We ran TPSS on Pb2Cd2SnSe5 (R3m) (remark: doubtful: it includes the strain energy of another functional's geometry) and found that its formation enthalpy is -0.5 eV/atom.
When Tl2FBr (P4/mmm) is calculated with DFT (LDA), the formation enthalpy is -1.3 eV/atom.
We ran DFT-PBEsol on WGeO4 (P4/mmm) (remark: doubtful: it includes the strain energy of another functional's geometry) and found that its formation enthalpy is -1.6 eV/atom.
We ran SevenNet-l3i5+D3(BJ) (machine-learned potential) on ordered Sc0.25Al0.75N (P3m1) and found that its formation enthalpy is -1.5 eV/atom.
When CoAuCu2Sn4 (P3m1) is calculated with PET-OMat-S (machine-learned potential), the formation enthalpy is -0.1 eV/atom.
We ran DFT-PBEsol on LuRh2InBi (I4mm) and found that its formation enthalpy is -0.3 eV/atom.
When GST124 (GeSb2Te4) (I-4m2) is calculated with DFT-PBE, the formation enthalpy is 0.0 eV/atom. In the lab, GeSb2Te4 (layered tetradymite-like, R-3m) shows a formation enthalpy of -79.14 kJ/mol (298 K, silver-saturated, extrapolated from 455-505 K, EMF of galvanic cells).
When As2STe2 (R3m) is calculated with PBE+D3(BJ), the formation enthalpy is 0.0 eV/atom.
When TaSnSe4 (P-3m1) is calculated with DFT (LDA) (remark: doubtful: it includes the strain energy of another functional's geometry), the formation enthalpy is -0.5 eV/atom.
We ran DFT-PBE on Ba2LaNbS6 (C2/m) and found that its formation enthalpy is -1.7 eV/atom.
We ran DFT (LDA) on AlB3N4 (Pmm2) (remark: doubtful: it includes the strain energy of another functional's geometry) and found that its formation enthalpy is -1.1 eV/atom.
When CsAu4Se3 (P4/mmm) is calculated with PET-OMAD-S (machine-learned potential), the formation enthalpy is -0.1 eV/atom.
We ran PET-OMat-S (machine-learned potential) on HfSnS4 (Pc) and found that its formation enthalpy is -0.8 eV/atom.
We ran DFT-PBEsol on paraelectric LiNbO3 (R-3c) and found that its formation enthalpy is -2.6 eV/atom. As measured, LiNbO3 (rhombohedral, R3c) has a formation enthalpy of -1342 kJ/mol (powder, 298 K, oxide melt solution calorimetry with thermochemical cycle).
When Ru4GeSi3 (R3) is calculated with DFT-PBE (remark: doubtful: it includes the strain energy of another functional's geometry), the formation enthalpy is -0.5 eV/atom.
When NaAgH2O2 (Pm) is calculated with DFT-PBE, the formation enthalpy is -0.9 eV/atom.